Calculated properties

[r2SCAN meta-GGA] CaCu₃Al₂ [P6/mmm, no. 191]: energy of formation = -0.29 eV per atom
[r2SCAN meta-GGA] FeCo₄Ni₈ [I4/m, no. 87]: energy of formation = -0.03 eV per atom
[r2SCAN meta-GGA] Sc₉Al₃O₂ [P3̄m1, no. 164]: energy of formation = -1.18 eV per atom
[r2SCANh] Zn₁₆Hf₇ZrO₃₂ [C2/m, no. 12]: energy of formation = -2.52 eV per atom
[HSE06 hybrid DFT] Zn₂AlO₂N [P6₃mc, no. 186]: energy of formation = -1.55 eV per atom
[r2SCAN meta-GGA] Ca₅Si₃ [I4/mcm, no. 140]: energy of formation = -0.56 eV per atom [lab value: formation enthalpy = -442.4 kJ/mol (powder, 298 K, Knudsen effusion mass spectrometry and microbalance)]
[r2SCAN meta-GGA] Fe₂CoAl₈ [C2/m, no. 12]: energy of formation = -0.18 eV per atom
[HSE06 hybrid DFT] Cu₂CdSiO₄ [I4̄, no. 82]: energy of formation = -1.34 eV per atom
[DFT (PBEsol)] hexagonal Ti₅Si₃: energy of formation = -0.83 eV per atom [lab value: formation enthalpy = -580 kJ/mol (298 K)]
[r2SCAN+rVV10] CsCl-type ScCu: energy of formation = -0.26 eV per atom
[HSE06 hybrid DFT] Sr₆HfO₈ [Fm3̄m, no. 225]: energy of formation = -2.98 eV per atom
[r2SCAN meta-GGA] monoclinic Sc₂O₃: energy of formation = -3.79 eV per atom [lab value: Sc2O3 (Ia-3): formation enthalpy = -1908 kJ/mol (298 K, Kubaschewski thermochemical tables)]
[r2SCAN meta-GGA] DyCu2Si2 [I4/mmm]: energy of formation = -0.64 eV per atom
[r2SCAN meta-GGA] Ti5NbC4 [C2/m]: energy of formation = -0.80 eV per atom
[DFT-LDA] Zr₅Sn₃ [P6₃/mcm, no. 193]: energy of formation = -0.64 eV per atom [lab value: formation enthalpy = -569.6 kJ/mol (direct synthesis calorimetry)]
[r2SCAN meta-GGA] HoAuIn [P-62m]: energy of formation = -0.87 eV per atom
[r2SCAN meta-GGA] melilite-type Nd₂Be₂GeO₇: energy of formation = -3.08 eV per atom
[r2SCAN+rVV10] InGe [F-43m]: energy of formation = 0.28 eV per atom
[r2SCAN meta-GGA] LiCuGa₂Se₄ [I4̄, no. 82]: energy of formation = -0.81 eV per atom
[r2SCAN meta-GGA] Zr3GaC [Pm-3m]: energy of formation = -0.62 eV per atom
[r2SCAN meta-GGA] Ho₄BiS₂ [Cmcm, no. 63]: energy of formation = -1.61 eV per atom
[r2SCANh] RbSbSe2 [C2/c]: energy of formation = -0.83 eV per atom
[HSEsol] Hf3SnO8 [P1]: energy of formation = -3.21 eV per atom
[r2SCAN meta-GGA] Li2ZnSnTe4 [I-42m]: energy of formation = -0.66 eV per atom
[DFT (PBEsol)] Zr₂₆FeP₂₇ [Fm3̄m, no. 225]: energy of formation = -1.38 eV per atom
[r2SCAN meta-GGA] ZrMoN [P4/nmm, no. 129]: energy of formation = -1.29 eV per atom
[r2SCAN meta-GGA] ZrRh₇ [Fm3̄m, no. 225]: energy of formation = -0.37 eV per atom
[r2SCAN meta-GGA] fcc Li, NSP calculation: energy of formation = 0.00 eV per atom
[r2SCAN meta-GGA] BaSr₂Al₅ [P6₃/mmc, no. 194]: energy of formation = -0.31 eV per atom
[r2SCAN meta-GGA] Co8Al20O [P-6m2], no spin: energy of formation = -0.45 eV per atom
[r2SCAN meta-GGA] NaCl-type InAs: energy of formation = -0.15 eV per atom [lab value: InAs (F-43m): formation enthalpy = -58.6 kJ/mol (298 K)]
[r2SCANh] PbTeSe₃ [Pnma, no. 62]: energy of formation = -0.25 eV per atom